When BeCd4S5 in I-4m2 is calculated with DFT (r2SCAN), the mean atomic volume is 22.9 Å³ per atom.

We ran DFT-PBEsol on cubic Rb2PbZnF6 in Fm-3m, #225 and found that its static dielectric constant κ is 19.1.

We ran MS-B86bl on orthorhombic Ba2CuS3 in Immm, #71 and found that its ΔHf is -1.45 eV per atom.

We ran HSE06+D3 on rhombohedral MgAl2Se4 in R-3m, #166 and found that its lattice parameter a is 3.867 Å, its unit-cell parameter c is 39.03 Å, its density is 3.885 g cm⁻³ and its ⟨dNN⟩ is 2.387 Å.

We ran DFT (r2SCAN) on monoclinic La2Hf2O7 in C2/m, #12 and found that its average electron effective mass is 0.53 mₑ.

We ran DFT-PBEsol on Ga2Se2Te in I41md and found that its mean atomic volume is 28.2 Å³ per atom. In experiments on it, the volume is 28.26 Å³/atom (diffraction).

When trigonal Lu2S2Te in P-3m1, #164 is calculated with DFT-PBEsol, the ΘD (elastic) is 214.3 K.

When CaLa2Se4 in Fd-3m is calculated with DFT-PBEsol (remark: doubtful), the directionally averaged hole effective mass (harmonic mean) is 0.925 mₑ.

We ran DFT (LDA) on orthorhombic ordered Ba0.75Sr0.25O in Cmmm, #65 and found that its calculated band-gap energy is 1.73 eV.

When Ta3Ti3CN2 in P3m1 is calculated with DFT (r2SCAN), the density is 10.31 g cm⁻³, the ⟨dNN⟩ is 2.134 Å, the lattice parameter a is 3.043 Å, the unit-cell parameter c is 14.58 Å and the mean distance between the titanium site and the 3 closest atoms is 2.114 Å.

We ran HISS on rutile SnO2 in P42/mnm (-0.8% uniaxial strain along [110]) and found that its calculated smallest valence-to-conduction band gap at the same k-point is 4.444 eV, its E_strain is 0.968 meV atom⁻¹ and its σ_uniaxial (tensile > 0) is -3.311 GPa. Experimentally, unstrained SnO2 (P42/mnm) has a band gap of 3.47 eV (298 K).

When rhombohedral BaCa8As6 in R-3, #148 is calculated with DFT-PBEsol, the one-third of the trace of the high-frequency dielectric tensor is 7.894 and the zero-frequency electronic refractive index (directional average) is 2.810.

When orthorhombic ordered In0.8Al0.2P0.2As0.8 in Imm2, #44 is calculated with DFT (r2SCAN), the directionally averaged hole effective mass (harmonic mean) is 0.113 mₑ.

We ran PET-OMAD-S (machine-learned potential) on HfNb2Mo3 in P4/mmm and found that its softest optical mode frequency at q = 0 (negative if unstable) is 60.19 cm⁻¹.

When hexagonal TiN in P-62m, #189 (on the lattice of TiO) is calculated with HISS, the calculated band-gap energy is 0.00 eV. As measured, unstrained TiN (phase not stated) has a band gap of 0 eV (metallic, no gap).

We ran DFT-PBEsol on orthorhombic BaSi2 (-2% uniaxial strain along [010]) and found that its calculated band-gap energy is 0.63 eV. When unstrained BaSi2 (orthorhombic BaSi2 type, Pnma) is measured, the band gap is 1.3 eV (300 K, indirect).

We ran r2SCAN+D3(BJ)-ATM on monoclinic ZnC4H4Se4 in C2, #5 (remark: doubtful: it includes the strain energy of another functional's geometry) and found that its ΔHf is 0.05 eV per atom.

We ran DFT (LDA) on wolframite-type ZnWO4 (+2% uniaxial strain along [010], other dimensions held) and found that its E_strain is 2.847 meV atom⁻¹ and its σ_uniaxial (tensile > 0) is 4.574 GPa.

When monoclinic Pb3Ge3S2Se2Te2 in Cm, #8 is calculated with SG4, the mean atomic volume is 25.9 Å³ per atom.

When orthorhombic Sn3Si2Ge in Imm2, #44 (-1.5% biaxial strain in the (001) plane, other dimensions held) is calculated with hybrid DFT (HSE06), the softest optical mode frequency at q = 0 (negative if unstable) is 63.31 cm⁻¹.

When trigonal MgBeZnSe3 in P3m1, #156 (+1.2% shear strain between [1-100] and [0001]) is calculated with DFT-PBEsol, the static dielectric constant κ is 8.8.

We ran PBEsol+D3(BJ) on trigonal CaTlO6I in P312, #149 and found that its one-third of the trace of the high-frequency dielectric tensor is 3.958 and its zero-frequency electronic refractive index (directional average) is 1.990.

When LaRu2B2 in Fddd is calculated with hybrid DFT (HSE06), the mean atomic volume is 14.9 Å³ per atom.

We ran GLLB-SC on hexagonal MgPbSSe in P-6m2, #187 and found that its average electron effective mass is 0.70 mₑ.